{"formula": "CdPb6Se8Sn", "sg": "P2/m", "xc": "PET-OMAD-S (machine-learned potential)", "volume per atom [A^3/atom]": 27}
{"formula": "NiAs-type VS", "sg": "P63/mmc", "case": "at 5 GPa", "xc": "PBEsol", "D(E) averaged from about 0.2 eV below to about 0.2 eV above EF [states/eV per atom]": 0.679, "Fermi velocity averaged over the Fermi surface [10⁵ m/s]": 3.940}
{"formula": "Co2AlSi2", "sg": "P-3m1", "xc": "LDA", "C33 [GPa]": 449.1, "C44 [GPa]": 89.46, "isotropic Poisson ratio (VRH)": 0.266, "longitudinal sound velocity vl (polycrystalline) [km s⁻¹]": 7.833, "polycrystalline transverse sound velocity [km s⁻¹]": 4.426, "Debye temperature derived from elastic moduli [K]": 645.4}
{"formula": "IrW", "sg": "Cmmm", "case": "+3% shear strain between [001] and [100]", "xc": "LDA", "D(E) averaged from about 0.2 eV below to about 0.2 eV above EF [states/eV per atom]": 0.737, "Fermi velocity averaged over the Fermi surface [10⁵ m/s]": 4.095}
{"formula": "Ge2Sn2TiV3", "sg": "P3m1", "xc": "PET-OMat-S (machine-learned potential)", "bulk modulus B0 [GPa]": 108}
{"formula": "GaMnPt2", "sg": "Fm-3m", "xc": "AM05", "D(E) averaged from about 0.2 eV below to about 0.2 eV above EF [states/eV per atom]": 0.515, "Fermi velocity averaged over the Fermi surface [10⁵ m/s]": 6.260, "spin polarization P close to the Fermi level [%]": -18.17, "largest atomic spin magnetic moment [μ_B]": 3.737}
{"formula": "Al5Fe3", "sg": "P4/mmm", "xc": "PBEsol", "frequency of the lowest Γ-point optical mode (negative values denote imaginary frequencies) [1/cm]": 133.9}
{"formula": "C6H11NSe5", "sg": "P1", "case": "at 8 GPa", "xc": "r2SCAN+D3(BJ)-ATM", "direction-averaged hole mass mh (harmonic mean) [m0]": 1.113}
{"formula": "C5H13Cl3N2Mg", "sg": "P21", "xc": "rVV10", "electron band mass [m0]": 1.09}
{"formula": "ClF3H2Li6", "sg": "Cm", "xc": "WC", "remark": "doubtful: it includes the strain energy of another functional's geometry", "enthalpy of formation [eV per atom]": -1.8}
{"formula": "Hf4O4S3Te", "sg": "Amm2", "xc": "HSE06+D3", "calculated energy gap [eV]": 1.1}
{"formula": "Fe4ReTi", "sg": "F-43m", "xc": "PET-OMat-S (machine-learned potential)", "longitudinal sound velocity vl (polycrystalline) [km s⁻¹]": 5.227, "polycrystalline transverse sound velocity [km s⁻¹]": 2.856, "Debye temperature derived from elastic moduli [K]": 411.4}
{"formula": "Al6K", "sg": "Pm-3m", "xc": "N12", "remark": "without LO-TO splitting", "maximum zone-center phonon frequency (no LO-TO splitting) [1/cm]": 528}
{"formula": "Cl4Cu4I2RbTl", "sg": "Pm", "xc": "DSH", "calculated energy gap [eV]": 5.1}
{"formula": "Zn5SnSe4Te2", "sg": "Pmm2", "xc": "r2SCAN", "D(E) averaged from about 0.4 eV below to about 0.4 eV above EF [states/eV per atom]": 0.260}
{"formula": "RuO2", "sg": "C2/m", "xc": "TASK", "D(E) averaged from about 0.2 eV below to about 0.2 eV above EF [states/eV per atom]": 0.482}
{"formula": "SSeTe2Zn4", "sg": "Cm", "case": "-0.8% uniaxial strain along [001]", "xc": "MACE-MPA-0 (machine-learned potential)", "E_strained − E_unstrained [meV/atom]": 0.298, "stress along the uniaxial loading direction (positive for tension) [GPa]": -0.456}
{"formula": "CuV3O8", "sg": "C2/m", "case": "+1% biaxial strain in the (010) plane", "xc": "PBEsol", "D(E) averaged from about 0.4 eV below to about 0.4 eV above EF [states/eV per atom]": 0.352, "largest atomic spin magnetic moment [μ_B]": 0.156}
{"formula": "AgAuGa2Se4", "sg": "I-4", "case": "+1.5% uniaxial strain along [100]", "xc": "r2SCAN", "calculated min. direct gap [eV]": 0.202}
{"formula": "Hg2SSe2Te2Zn3", "sg": "P1", "case": "P1 order with 54% unlike pairs", "xc": "PBEsol", "total energy minus that of the Cm configuration in which 46% of pairs are unlike [meV/atom]": 1.518}
{"formula": "NbAs2", "sg": "C2/m", "experiment": "volume 18.01 Å³/atom (295 K, diffraction)", "xc": "SevenNet-l3i5+D3(BJ) (machine-learned potential)", "volume per atom [A^3/atom]": 18}
{"formula": "MnCo2In", "sg": "Fm-3m", "xc": "HSE06", "remark": "doubtful", "longitudinal sound velocity vl (polycrystalline) [km s⁻¹]": 4.634, "polycrystalline transverse sound velocity [km s⁻¹]": 2.751, "Debye temperature derived from elastic moduli [K]": 364.1}
{"formula": "Ta2MnIn", "sg": "P4/mmm", "case": "on the lattice of Hf2MnIn", "xc": "PBEsol", "C44 [GPa]": 6.89}
{"formula": "rocksalt PuSb", "xc": "PBEsol", "calculated energy gap [eV]": 0.0}